According to WC, Zn₅HgS₅Se [P3m1] has a ΔHf of -0.67 eV/atom.

At the N12 level, SrBaPBr [R3m] shows a single-crystal elastic constant C33 of 44.15 GPa, a single-crystal elastic constant C44 of 16.18 GPa, a Hill-averaged Poisson ratio of 0.259, an aggregate compressional wave velocity VP of 3.561 km/s, a transverse sound velocity vt of the polycrystalline aggregate of 2.032 km/s and a Debye temperature ΘD from the average sound velocity of 208.4 K.

According to DFT (r2SCAN), SnIn₂Ni₄Sb [Pm] (fixed Cu₄In₂SnSb cell) has a near-Fermi-level density of states (DOS, window half-width ≈ 0.2 eV) of 0.574 states/eV per atom.

According to SevenNet-l3i5 (machine-learned potential), Ni₃ZrGe₂Si₂ [Pm] has a compression modulus of 117 GPa.

According to r²SCAN+SOC, Ru2AgCu3 [Amm2] (+3% uniaxial strain along [001], other dimensions held) has a near-Fermi-level density of states (DOS, window half-width ≈ 0.2 eV) of 1.063 states/eV per atom, a strain energy of 8.012 meV atom⁻¹ and an axial stress under uniaxial loading (tensile positive) of 5.965 GPa.

According to PBEsol+DMFT, Ni₄CuCo₃ [P4/mmm] has a largest paramagnetic-state d-shell local moment at long times of 1.049 Bohr magnetons, a maximum equal-time d-shell moment of 1.673 Bohr magnetons and a ratio of the quasiparticle effective mass to the band mass of 2.440.

At the DFT (r2SCAN) level, NiIrFeTa [Pmmm] shows a near-Fermi-level density of states (DOS, window half-width ≈ 0.2 eV) of 0.387 states/eV per atom, a mean Fermi speed of 4.041 10⁵ m/s, a spin polarization P close to the Fermi level of -63.69 %, a largest atomic spin magnetic moment of 2.356 Bohr magnetons and a mL (most magnetic element) of 0.084 Bohr magnetons.

According to r²SCAN+D3(BJ), In3Ga2AsSb4 [Imm2] has a mean atomic volume of 30.8 Å^3/atom.

At the HSE06+D3 level, CH₃N₃O₂S [P1̄] (under uniaxial strain of +3% in the [001] direction) shows a maximum first-shell bond length around carbon of 1.090 angstrom and a ⟨ε⊥⟩ of -1.387 %.

According to r²SCAN+rVV10, K2TiN2 [P-3m1] (-2.4% biaxial strain in the (0001) plane) has a near-Fermi-level density of states (DOS, window half-width ≈ 0.2 eV) of 0.415 states/eV per atom, a strain energy of 13.19 meV atom⁻¹ and a mean in-plane normal stress in the tension-positive convention of -5.030 GPa.

According to HSE06+D3, C₄H₆Cl₁₀Ge₄ [P1̄] (under uniaxial strain of +0.5% in the [010] direction) has a theoretical band gap of 5.35 eV.

Measurements on AuAg3S2 (P4132) find a volume of 19.13 Å³/atom (diffraction). At the DFT (r2SCAN) level, AuAg₃S₂ [R32] shows a mean atomic volume of 23.7 Å^3/atom.

According to DFT (LDA), PuS [Pm-3m] has a net magnetization of 2.83 μB per atom.

At the TASK level, a sheet of MgCl2 (+0.5% biaxial strain in its plane) shows a valence band maximum below the vacuum level of 8.92 eV.

According to hybrid DFT (HSE06), Mn₃V₆TiZr₂ [Immm] (under uniaxial strain of +0.5% in the [001] direction) has a near-Fermi-level density of states (DOS, window half-width ≈ 0.4 eV) of 0.659 states/eV per atom, a strain energy of 0.307 meV atom⁻¹ and an axial stress under uniaxial loading (tensile positive) of 1.378 GPa.

According to EAM (force field), Pt₃Cu₃Co₂ [Pm] has a mean atomic volume of 12.3 Å^3/atom.

Measurements on C13H16Ru (P-1) find a volume of 8.54 Å³/atom (100 K, diffraction). According to PET-OMAD-S+D3(BJ) (machine-learned potential), C₁₃H₁₆Ru [P1̄] has a mean atomic volume of 7.9 Å^3/atom.

At the DFT (LDA) level, La2FeO4 [I4/mmm] shows a near-Fermi-level density of states (DOS, window half-width ≈ 0.2 eV) of 0.322 states/eV per atom, a spin polarization P close to the Fermi level of -47.21 % and a largest atomic spin magnetic moment of 2.267 Bohr magnetons.

When SiO2 (amorphous) at ambient pressure is measured, the band gap is 9.3 eV (photoconductivity). At the DFT (PBEsol) level, silicon(IV) oxide [Ama2] (pressure: 12 GPa) shows a theoretical band gap of 6.05 eV.

According to DFT (PBEsol), CrCa₂P₃ [P1̄] has a compression modulus of 52 GPa.

According to N12, C₁₂H₁₂Cl₄AgN₂ [P1̄] (fixed C₁₂H₁₂Cl₄CuN₂ cell) (remark: doubtful: a missing or small moment may come from starting with too little spin, or none) has a near-Fermi-level density of states (DOS, window half-width ≈ 0.4 eV) of 0.086 states/eV per atom.

At the N12 level, Ge₂Sn₇C₃ [Cm] shows a near-Fermi-level density of states (DOS, window half-width ≈ 0.4 eV) of 0.310 states/eV per atom.

According to hybrid DFT (HSE06), L21 Fe₂MnSi ((001) plane strained biaxially by +1%) has a theoretical band gap of 0.00 eV.

According to rVV10, C₈H₂Cl₄O₄ [C2/m] (pressure: 1.5 GPa) (remark: doubtful: two programs disagree under rVV10) has a directional harmonic mean hole mass ⟨1/mh*⟩⁻¹ of 4.121 mₑ.